{"formula": "Mn3FeSi4", "sg": "R3", "case": "(01-12) surface, ending in Si over MnSi and Mn and, on the other side, ending in Si over MnSi and Fe", "xc": "r2SCAN meta-GGA", "γ_avg [J/m2]": 1.86, "tensile surface stress averaged over both faces and all in-plane directions [N/m]": 1.3}
{"formula": "(101̄1)-oriented Na₂GeTeO₆ surface", "sg": "P3̄1c", "case": "outermost layer O, subsurface Na", "xc": "r2SCAN meta-GGA", "surface energy γ [J/m2]": 0.9}
{"formula": "Pt₂Te₃", "sg": "R3̄m", "case": "dilute Cu impurity", "xc": "r2SCAN+rVV10", "remark": "it replaces Pt; with a chemical potential of -0.31 eV for the replaced atom", "solution energy relative to the elemental solute [eV]": 0.79}
{"formula": "wurtzite GaN", "sg": "P6₃mc", "case": "interstitial Mo atom (Moᵢ)", "xc": "r2SCAN with HSE06 band edges", "remark": "further charges may be stable", "ε(+4/+3) − Ev [eV]": 0.70, "Ec − ε(+4/+3) [eV]": 2.50, "ε(+3/+2) − Ev [eV]": 1.54, "Ec − ε(+3/+2) [eV]": 1.66, "ε(+2/+1) − Ev [eV]": 2.45, "Ec − ε(+2/+1) [eV]": 0.75}
{"formula": "PbB₄O₇", "sg": "Pmn2₁", "case": "substitutional Si impurity at the B site (SiB), Wyckoff position 4b at (0.12, 0.67, 0.49)", "xc": "r2SCAN with HSE06 band edges", "remark": "further charges may be stable", "number of singly occupied orbitals in the +1 charge state": 0.00, "number of singly occupied orbitals in the 0 charge state": 1}
{"formula": "CaPt2", "sg": "P63/mmc", "case": "dilute Al solute", "xc": "r2SCAN meta-GGA", "remark": "it replaces Pt", "solution enthalpy at the solid solubility limit [eV]": 0.14, "solute-induced volume change [Å³ per solute atom]": -0.8}
{"formula": "(101)-oriented Ca₂Au surface", "sg": "Pnma", "case": "outermost layer CaAu, subsurface Ca", "xc": "r2SCAN meta-GGA", "surface energy γ [J/m2]": 0.7}
{"formula": "filled beta-Mn-type Mo₃Pd₂N", "case": "neutral vacant Pd site (VPd), Pd-rich limit", "xc": "r2SCAN meta-GGA", "formation energy E_f [eV]": 1.6}
{"formula": "(110)-oriented skutterudite IrAs₃ surface", "case": "outermost layer As, subsurface 2 As, from the bulk band edges", "xc": "r2SCAN meta-GGA", "ionization potential (IP) [eV]": 4.5}
{"formula": "Cu₂PuBr₈", "sg": "C2/m", "xc": "r2SCAN+rVV10", "E_vac − E_CBM (monolayer) [eV]": 6.19, "net magnetic moment of the monolayer [μB per formula unit]": 4, "geometric thickness of one layer (without vdW radii) [Å]": 3.95, "d_interlayer (bulk) [Å]": 5.17, "minimum interlayer atom–atom distance [Å]": 3.79}
{"formula": "Li₂PuBr₆", "sg": "P3̄1m", "xc": "HSE06 hybrid DFT", "calculated Eg (monolayer) [eV]": 2.32}
{"formula": "MgGeS₃", "sg": "P2₁/c", "xc": "r2SCAN+rVV10", "E_hull [meV atom⁻¹]": 83, "atomisation energy per atom [eV per atom]": 3.88, "volumetric mass density [g/cc]": 2.64}
{"formula": "LiUI₄", "sg": "C2/m", "xc": "r2SCAN+rVV10", "exfoliation energy [meV Å⁻²]": 10.9, "exfoliation energy E_exf [meV atom⁻¹]": 61, "exfoliation energy E_exf referenced to a more stable stacking sequence [meV Å⁻²]": 11.5, "monolayer IP [eV]": 4.90}
{"formula": "Sr₃Fe₂RuO₉", "sg": "P3̄m1", "xc": "r2SCAN+U", "μ0M [T]": 0.39, "degree of spin polarisation at the Fermi energy [%]": 100}
{"formula": "khatyrkite (CuAl₂)", "case": "dilute Y impurity", "xc": "r2SCAN meta-GGA", "remark": "it replaces Al; with a chemical potential of 0.0 eV for the replaced atom", "solution energy relative to the elemental solute [eV]": -0.79}
{"formula": "Fe0.75In0.25PO4", "sg": "Cmcm", "case": "random alloy", "xc": "r2SCAN+U", "ΔHf [eV per atom]": -2.2}
{"formula": "ZnO", "sg": "P63mc", "case": "(10-10) surface, ending in half a plane of ZnO over ZnO", "xc": "r2SCAN meta-GGA", "work function [eV]": 4.8, "expt.": "ZnO (wurtzite, P63mc): work function 4.5 eV ((10-10) face, 100 K, photoelectron spectroscopy)"}
{"formula": "zircon (ZrSiO₄)", "case": "N–Y defect pair (NO–YZr)", "xc": "HSE06 hybrid DFT", "remark": "the host may rearrange around N_O–Y_Zr(+1)", "association energy (positive = bound) for (N_{O}-Y_{Zr})⁺¹ from N_{O}⁺² + Y_{Zr}⁻¹ [eV]": 0.73}
{"formula": "(111)-oriented pyrochlore Lu₂V₂O₇ surface", "sg": "Fd3̄m", "case": "outermost layer 3 O, subsurface LuV₃", "xc": "r2SCAN meta-GGA", "work function [eV]": 3.7}
{"formula": "UPdSb", "sg": "P63/mmc", "case": "(10-10) surface, ending in PdSb over 2 U", "xc": "r2SCAN meta-GGA", "work function [eV]": 4.4}
{"formula": "Li₃BS₃", "sg": "Pnma", "case": "vacant S site (VS), 4c (0.3, 0.25, 0.16)", "xc": "r2SCAN with HSE06 band edges", "number of singly occupied orbitals in the +2 charge state": 0.00, "number of singly occupied orbitals in the +1 charge state": 1, "number of singly occupied orbitals in the 0 charge state": 0.00}
{"formula": "RuTe₂", "sg": "C2/m", "xc": "r2SCAN+rVV10", "atomic volume [Å^3/atom]": 25, "expt.": "RuTe2 (Pnnm): volume 22.66 Å³/atom (diffraction)"}
{"formula": "SrCo2Al9", "sg": "P6/mmm", "case": "Al and Co on each other's sites, charge: 0", "xc": "r2SCAN meta-GGA", "antisite pair formation energy (nearby sites) [eV]": 3.67}
{"formula": "(101̄1)-oriented Ni₃Pd₂ surface", "sg": "R3̄m", "case": "outermost layer half a plane of Ni, subsurface Pd, Ni and Ni", "xc": "r2SCAN meta-GGA", "on-site magnetic moment μ of the outermost Ni atoms [Bohr magnetons]": 0.91}